Simulation summary

Within HSE06+D3, C4H6O2 (#14) (at a pressure of 3 GPa) is found to have a unit-cell parameter a of 7.695 angstrom, a unit-cell parameter b of 9.745 angstrom, a c of 9.503 angstrom, a volumetric mass density of 1.611 g cm⁻³, a mean nearest-neighbor separation of 1.128 angstrom and a distance from carbon to the closest atom in its first coordination shell of 1.082 angstrom. Experiment gives C4H6O2 (P21/c) a = 3.806, b = 10.484, c = 11.629 Å (single crystal, 123 K, single-crystal X-ray diffraction, on the paper's own axes). Within r2SCAN, MgLi2SiS2Se2 (#6) (ordering with Pm symmetry, 50% of pairs unlike) (remark: doubtful: it includes the strain energy of another functional's geometry) is found to have an enthalpy of formation of -1.23 eV/atom. NaAc2RuSe6 (#225) was studied in MS1 (remark: not the ground state), where its total magnetic moment per atom equals 0.28 Bohr magnetons per atom. Within MS0, Ag2Sb2MnSe6 (#12) is found to have an average DOS within approximately ±0.4 eV of the Fermi level of 0.382 states/eV per atom, a DOS spin polarization near EF of 35.83 % and a largest local magnetic moment (spin contribution) of 4.217 μ_B. Within HISS, ordered ScCo2Mg0.5Zn0.5 (#38) is found to have an average DOS within approximately ±0.2 eV of the Fermi level of 0.385 states/eV per atom. ordered Sn0.25Ge0.5Si0.25Se2 (#81) ((100) biaxial strain, ε∥ = +1%, ε⊥ = 0) was studied in HSE06, where its mean nearest-neighbor separation equals 2.345 angstrom, its distance from germanium to the closest atom in its first coordination shell equals 2.359 angstrom and its longest center-to-vertex distance in the Ge coordination polyhedron equals 2.385 angstrom. Within BEEF-vdW, TiNi2Ga (#123) is found to have a stiffness matrix element C13 of 117.8 GPa, a stiffness matrix element C33 of 207.2 GPa, a stiffness matrix element C44 of 59.76 GPa, a Poisson's ratio (Voigt–Reuss–Hill average) of 0.348, a longitudinal wave velocity of the polycrystalline aggregate of 5.332 km/s and a vt (polycrystal) of 2.572 km/s. ZnN (#216) was studied in vdW-DF3-opt2, where its calculated energy band gap equals 0.00 eV.